Simulation summary

sodium ferrite (NaFeO2) [Fd-3m] was studied in r²SCAN, where its volume equals 10.4 Å³/atom. As measured, NaFeO2 (Pna21) has a volume of 13.60 Å³/atom (diffraction).
Within r²SCAN, sodium gallium hydride (NaGaH4) [Cmcm] is found to have a volume of 13.0 Å³/atom. Experiment gives NaGaH4 (Cmcm) a volume of 13.32 Å³/atom (diffraction).
Within r²SCAN, RhPdCd2H [P4/mmm] is found to have a volume of 14.1 Å³/atom.
Within HSEsol, La3SbSe3 [C2] is found to have a volume of 27.2 Å³/atom.
Within r2SCAN+rVV10, ClO2F [P-1] is found to have a volume of 15.2 Å³/atom.
CsCuF6 [P4_2/mcm] was studied in r²SCAN, where its volume equals 18.1 Å³/atom.
Within r2SCANh, LiAlP2 [C222_1] is found to have a volume of 17.8 Å³/atom.
ordered KI0.5Br0.5 [R-3m] was studied in PBE, where its volume equals 41.8 Å³/atom.